formula	symmetry	case	theory	remark	result	measured
AsMn2SbO6	R3m	-	DFT-PBEsol	-	density of states within about 0.2 eV of the Fermi energy 0.148 states/eV per atom; spin polarization near the Fermi level 100 %; largest on-site spin moment 3.697 Bohr magnetons	-
Se	Pm-3m	+3.6% biaxial strain in the (001) plane, other dimensions held	DFT (LDA)	-	calculated band gap 0.00 eV	unstrained Se (P3121): band gap 1.74 eV
ordered InTe0.5S0.5	Fmmm	at 2 GPa	PET-MAD-S 1.6 (machine-learned potential)	-	cell volume per atom 27.5 Å^3/atom	-
ordered GeS0.5Se0.5	-	two-dimensional (2D) nanosheet	HSE06@PBE	-	calculated E_g (direct) 1.545 eV	-
CdGeN2	P3m1	-	DFT-PBEsol	-	cell volume per atom 13.4 Å^3/atom	-
InGa2AlO6	Cm	+2% uniaxial strain along [010]	SevenNet-l3i5 (machine-learned potential)	-	ΔE vs. the undeformed cell 3.221 meV atom⁻¹; applied uniaxial stress (σ > 0 for tension) 4.454 GPa	-
Ta3Nb3CN5	Cm	-1.6% biaxial strain in the (001) plane	DFT-PBEsol	-	density of states within about 0.4 eV of the Fermi energy 0.263 states/eV per atom; ΔE vs. the undeformed cell 12.56 meV atom⁻¹; average in-plane normal stress (+ tensile, − compressive) -12.06 GPa	-
TiSn3O8	Immm	-1.5% uniaxial strain along [100]	HSEsol	-	calculated band gap 3.41 eV	-
Ge4SeSTe2	P2/m	-	HSEsol	-	calculated band gap 0.29 eV	-
bixbyite In2O3	Ia-3	-3% biaxial strain in the (001) plane, other dimensions held	PET-OMAD-S (machine-learned potential)	-	ΔE vs. the undeformed cell 26.88 meV atom⁻¹; average in-plane normal stress (+ tensile, − compressive) -11.81 GPa	-
Ni2ZrTiO6	R3	-	SevenNet-l3i5 (machine-learned potential)	-	cell volume per atom 11.0 Å^3/atom	-
MoReTe4	P-6m2	-	DFT (LDA)	-	cell volume per atom 24.3 Å^3/atom	-
ordered Ge0.5Sn0.5O2	Cmmm	-	DFT-PBE	-	E_form -1.58 eV atom⁻¹	-
Sc5AlN6	C2/m	+2.25% uniaxial strain along [100], other dimensions held	DFT (r2SCAN)	-	ΔE vs. the undeformed cell 7.366 meV atom⁻¹; applied uniaxial stress (σ > 0 for tension) 9.876 GPa	-
Mg3S2Se	P-3m1	-	GW (G0W0@PBE)	-	calculated E_g (direct) 4.292 eV	-
CoPt3Ge2Si2	Pm	-	PET-OMat-S (machine-learned potential)	without LO-TO splitting	highest optical phonon frequency at Γ 413 cm⁻¹	-
InS	P63mc	-	rSCAN	doubtful	density of states within about 0.2 eV of the Fermi energy 0.364 states/eV per atom	-
HfTi2RuO8	Pm	-	DFT (r2SCAN)	-	E_form -2.84 eV atom⁻¹	-
MgCd4Zn3O8	Pm	+1.2% uniaxial strain along [001]	DFT-PBEsol	doubtful: the gap is so narrow that the bands may be inverted	conduction-band effective mass 0.07 m₀	-
Cs6Se2ICl	P-6m2	-	DFT (r2SCAN)	-	cell volume per atom 55.8 Å^3/atom	-
SnPbSSe	-	sheet	PW91	-	calculated E_g (direct) 1.360 eV	-
Cu2InGaO4	C2/m	-	DFT-PBEsol	doubtful	m_h* (harmonic average over directions) 2.841 m₀	-
CsRbPb2Br6	P4/mmm	-	vdW-DF-cx	doubtful: it includes the strain energy of another functional's geometry	E_form -1.57 eV atom⁻¹	-
Ba2ZrPbO6	P4/mmm	-	rSCAN	-	calculated E_g (direct) 1.947 eV	-
alpha-SnO	P4/nmm	-	DFT (LDA)	-	cell volume per atom 17.0 Å^3/atom	volume 18.13 Å³/atom (296 K, diffraction)
Ge2SbAsTe5	P3m1	-	DFT (LDA)	doubtful: it includes the strain energy of another functional's geometry	E_form -0.06 eV atom⁻¹	-
Cr2O3	R-3c	-1% biaxial strain in the (0001) plane	DFT-PBEsol	-	calculated E_g (direct) 1.363 eV	Cr2O3 (corundum, R-3c): smallest direct gap 3.2 eV (film, 300 K, UV-Vis-IR absorption)
TlGaSSe	P-6m2	-1% uniaxial strain along [1-100]	PBE+D3(BJ)	-	ΔE vs. the undeformed cell 0.550 meV atom⁻¹; applied uniaxial stress (σ > 0 for tension) -0.631 GPa	-
CuAl3	R-3m	+1.5% biaxial strain in the (11-20) plane	DFT (LDA)	-	density of states within about 0.2 eV of the Fermi energy 0.356 states/eV per atom; ⟨v_F⟩ 10.34 10⁵ m/s	-
HfTiV2O8	C222	-	vdW-DF-cx	-	largest on-site spin moment 0.927 Bohr magnetons	-
TaWO4	Pmmm	-	DFT (r2SCAN)	-	ρ 10.37 g cm⁻³; mean nearest-neighbor separation 1.993 Å; a 2.773 Å; unit cell dimension b 7.031 Å; c-axis length 7.045 Å; W-site bond length averaged over the 6 nearest neighbours 2.039 Å	-
CuCrS2	R-3m	-3% uniaxial strain along [0001], other dimensions held	DFT-PBEsol	-	mean nearest-neighbor separation 2.140 Å; min. S–1NN distance 2.074 Å; maximum first-shell S–neighbour separation r_max 2.336 Å	-